hexagonal MgSnSeTe (P6̄m2) (at 1 GPa) was studied in DFT-LDA, where its volume per atom equals 33.7 Å³/atom.
Within DFT (PBE), rhombohedral antimony is found to have a volume per atom of 31.8 Å³/atom. As measured, it has a volume of 29.96 Å³/atom (4 K, diffraction).
Within SCAN, tetragonal Al₅P₂As₂Sb (I4̄m2) (remark: doubtful: it includes the strain energy of another functional's geometry) is found to have a formation energy of -0.54 eV/atom.
A 2D slab of BiSb₃Se₆ (+2.25% equibiaxial in-plane strain) was studied in WC, where its computed minimum direct band gap equals 0.827 eV.
alpha-TiNBr (Pmmn) (+1.5% biaxial strain in the (001) plane, other dimensions held) was studied in PBE+D3(BJ) (remark: without LO-TO splitting), where its maximum zone-center phonon frequency (no LO-TO splitting) equals 607 cm⁻¹.
Within MACE-MPA-0 (machine-learned potential), rhombohedral lanthanum ferrite (R3̄c) (initialized in the R3c phase) is found to have a total energy with respect to the R3̄c structure of 0.00 meV atom⁻¹.
hexagonal Ni₂SnBi (P6̄m2) (at 8 GPa) was studied in r2SCAN meta-GGA, where its N(E) within ~0.4 eV of EF equals 0.479 states/eV per atom.
Within r2SCAN meta-GGA, NbWS3Te (P3m1) (remark: doubtful: it includes the strain energy of another functional's geometry) is found to have a formation energy of -0.78 eV/atom.
Within GW (G0W0 from PBEsol), rhombohedral Al₂PAs (R3m) ((0001) biaxial strain, ε = +1%) is found to have a computed minimum direct band gap of 2.895 eV.
Within PBEsol0, monoclinic CdHgBr₄ (C2/m) (in the CdHgCl₄ lattice) is found to have a computed minimum direct band gap of 3.702 eV.
A 2D slab of Mo₂SSe₃ was studied in DFT (PBEsol), where its computed E_gap equals 1.60 eV.
Within HSE06@PBE, orthorhombic sodium nitrite (Imm2) is found to have a computed minimum direct band gap of 4.577 eV. Experimentally, it has an optical gap of 3.14 eV (293 K).
Within DFT (PBEsol), monoclinic LaTi₂SbO₆ (Cm) (at 16 GPa) is found to have a lattice parameter a of 5.602 Å, a cell length b of 5.256 Å, a lattice parameter c of 7.644 Å, a ρ of 6.730 g/cm3, an average nearest-neighbor distance of 2.006 Å and a d_min(Sb–first shell) of 2.291 Å.
Within DFT (PBEsol), KIn2CAs (P4mm) is found to have a volume per atom of 25.7 Å³/atom.
monoclinic ScAl₃O₆ (Cm) ((100) biaxial strain, ε = +1.2%) was studied in mBJ (remark: doubtful), where its electron effective mass equals 2.03 m_e.
Within DFT (PBEsol), cubic scandium nitride (F4̄3m) (in the InN lattice) is found to have a G_VRH of 47.95 GPa, a Young's modulus (Voigt–Reuss–Hill average) of 124.9 GPa, an elastic stiffness c11 of 143.7 GPa, an elastic stiffness c12 of 86.65 GPa and an elastic stiffness c44 of 67.90 GPa.